Calculated properties

G₀W₀@r2SCAN run on rocksalt CaO (space group Fm-3m, cubic) finished: electrons' onset of fast impact ionisation by G0W0 = 10.72 eV, calculated band gap by G0W0, as the ionisation rates use it = 6.45 eV, holes' onset of fast impact ionisation by G0W0 = 15.4 eV, lifetime of electrons 15 eV above the conduction bottom by G0W0 = 1.20 fs [measured: band gap = 7.0 eV]
G₀W₀@r2SCAN run on K₂PdC₂ (space group P-3m1, trigonal) finished: electrons' onset of fast impact ionisation by G0W0 = 5.46 eV, calculated band gap by G0W0, as the ionisation rates use it = 2.48 eV, lifetime of electrons 15 eV above the conduction bottom by G0W0 = 0.59 fs [measured: optical gap = 2.55 eV (at the absorption edge's inflection point, at an unstated temperature, by diffuse reflectance, on a powder)]
G₀W₀@r2SCAN run on CaGe₄O₉ (space group P321, trigonal) finished: electrons' onset of fast impact ionisation by G0W0 = 12.81 eV, holes' onset of fast impact ionisation by G0W0 = 17.2 eV, lifetime of electrons 15 eV above the conduction bottom by G0W0 = 2.93 fs, calculated band gap by G0W0, as the ionisation rates use it = 6.09 eV
G₀W₀@r2SCAN run on CaMg2As2 (space group P-3m1) finished: electrons' onset of fast impact ionisation by G0W0 = 5.88 eV, calculated band gap by G0W0, as the ionisation rates use it = 2.49 eV, holes' onset of fast impact ionisation by G0W0 = 10.0 eV, lifetime of electrons 15 eV above the conduction bottom by G0W0 = 0.40 fs
G₀W₀@r2SCAN run on Zn₂Sn₂SbP₃ (space group C2, monoclinic) finished: electrons' onset of fast impact ionisation by G0W0 = 4.82 eV, calculated band gap by G0W0, as the ionisation rates use it = 1.07 eV, holes' onset of fast impact ionisation by G0W0 = 4.1 eV, lifetime of electrons 15 eV above the conduction bottom by G0W0 = 0.49 fs
G₀W₀@r2SCAN run on AgZn₂InTe₄ (space group I-42m, tetragonal) finished: electrons' onset of fast impact ionisation by G0W0 = 5.91 eV, calculated band gap by G0W0, as the ionisation rates use it = 1.65 eV, holes' onset of fast impact ionisation by G0W0 = 4.8 eV, lifetime of electrons 15 eV above the conduction bottom by G0W0 = 0.56 fs
G₀W₀@r2SCAN run on NaSb (space group P2₁/c, monoclinic) finished: electrons' onset of fast impact ionisation by G0W0 = 3.45 eV, calculated band gap by G0W0, as the ionisation rates use it = 1.10 eV, holes' onset of fast impact ionisation by G0W0 = 2.7 eV, lifetime of electrons 15 eV above the conduction bottom by G0W0 = 0.38 fs [measured: band gap = 0.8 eV (monoclinic, approximate)]
G₀W₀@r2SCAN run on K₂BeSe₂ (space group Ibam, orthorhombic) finished: electrons' onset of fast impact ionisation by G0W0 = 7.99 eV, calculated band gap by G0W0, as the ionisation rates use it = 4.57 eV, holes' onset of fast impact ionisation by G0W0 = 11.4 eV, lifetime of electrons 15 eV above the conduction bottom by G0W0 = 0.65 fs
G₀W₀@r2SCAN run on In2TeSe (space group R3m) finished: electrons' onset of fast impact ionisation by G0W0 = 5.05 eV, calculated band gap by G0W0, as the ionisation rates use it = 1.04 eV, holes' onset of fast impact ionisation by G0W0 = 4.3 eV, lifetime of electrons 15 eV above the conduction bottom by G0W0 = 0.51 fs
G₀W₀@r2SCAN run on Hf₂(CN₂)N₂ (space group P-3m1, trigonal) finished: electrons' onset of fast impact ionisation by G0W0 = 7.3 eV, calculated band gap by G0W0, as the ionisation rates use it = 3.75 eV, lifetime of electrons 15 eV above the conduction bottom by G0W0 = 0.75 fs
G₀W₀@r2SCAN run on ReP₃ (space group Pnma, orthorhombic) finished: electrons' onset of fast impact ionisation by G0W0 = 3.71 eV, calculated band gap by G0W0, as the ionisation rates use it = 0.38 eV, holes' onset of fast impact ionisation by G0W0 = 3.4 eV, lifetime of electrons 15 eV above the conduction bottom by G0W0 = 0.55 fs
G₀W₀@r2SCAN run on FeGeSi₃₀ (space group P1, triclinic) finished: electrons' onset of fast impact ionisation by G0W0 = 4.06 eV, calculated band gap by G0W0, as the ionisation rates use it = 1.08 eV, holes' onset of fast impact ionisation by G0W0 = 3.1 eV, lifetime of electrons 15 eV above the conduction bottom by G0W0 = 0.44 fs